Task: estimate the DFT (r2SCAN) result for Ce3AlTiS7 (P63).
Answer: volume 22.6 Å³ per atom

Q: What does DFT (r2SCAN) give for Y3HfZn4 (#123)?
A: The volume is 21.2 Å³ per atom.

Q: What does r2SCAN+rVV10 give for dimorphite (As4S3)?
A: The volume is 26.5 Å³ per atom.
Experiment gives it a volume of 26.08 Å³/atom (diffraction).

Task: estimate the DFT (r2SCAN) result for MgTeO4 (#14).
Answer: volume 11.2 Å³ per atom